Computed values

vacancy-ordered double perovskite rubidium hexachloropalladate | r2SCAN meta-GGA | computed lowest direct bandgap 1.453 eV
yttrium orthoaluminate (YAlO3) (space group R-3c, rhombohedral) | HSEsol | computed lowest direct bandgap 6.725 eV
Li2HOI (space group Pnma, orthorhombic) | PBE+D4 | computed lowest direct bandgap 4.502 eV
bismuth selenoiodide (BiSeI) (space group Pnma, orthorhombic), (010) face, 6.3 Å film | HSEsol | computed lowest direct bandgap 2.098 eV; vs expt.: BiSeI (Pnma): smallest direct gap 1.39 eV (film, room-temperature photoluminescence peak)
wurtzite aluminum nitride (space group P63mc, hexagonal), (10-10) face, 10.8 Å film | PBE0@PBE | computed lowest direct bandgap 4.660 eV; vs expt.: bulk AlN (P63mc): band gap 6.02 eV
2H-cadmium(II) iodide, freestanding sheet, 2 layers | HSE06@PBE | computed lowest direct bandgap 3.410 eV; vs expt.: CdI2 (P63mc): smallest direct gap 3.8 eV (at an unstated temperature, by optical reflectivity, on a single crystal)
tantalum(V) oxide (Ta2O5), thin (010)-oriented layer, about 13 Å thick | DFT (PBEsol) | computed lowest direct bandgap 1.933 eV
magnesium metasilicate (MgSiO3), thin (001)-oriented layer, about 7 Å thick, with Se for the outermost O | r2SCAN meta-GGA | computed lowest direct bandgap 1.505 eV
rock-salt lithium fluoride, (001) face, 5.9 Å film | MS2 | computed lowest direct bandgap 7.357 eV; vs expt.: bulk LiF (Fm-3m): band gap 14.2 eV (bulk)
2H-tungsten telluride (space group P63/mmc, hexagonal), freestanding sheet, 2 layers | HSE06@PBE | computed lowest direct bandgap 1.587 eV
Ge2Sc2S5 (space group P-3m1, trigonal) | DFT (PBE) | computed lowest direct bandgap 0.914 eV
BiSbTe3 (space group R3m), sheet, 2 layers | PBE0@PBE | computed lowest direct bandgap 1.188 eV
clausthalite (lead(II) selenide), (110) face, 17.4 Å film | HSE06@PBE | computed lowest direct bandgap 0.965 eV; vs expt.: bulk PbSe (rocksalt, Fm-3m): smallest direct gap 0.29 eV (300 K, direct)
CuPt-ordered In0.5Ga0.5P (space group R3m, rhombohedral) | HSE06@PBE | computed lowest direct bandgap 1.235 eV; vs expt.: band gap 1.8 eV (spontaneously ordered sample, approximate value)
In2Al2N3P (space group Cm, monoclinic) | HSE06 hybrid DFT | computed lowest direct bandgap 0.596 eV
hexagonal lanthanum(III) oxide (space group P-3m1, trigonal) | HSE06@PBE | computed lowest direct bandgap 5.815 eV; vs expt.: La2O3 (C-form, Ia-3): optical gap 5.6 eV (film, onset of strong absorption, UV absorption edge)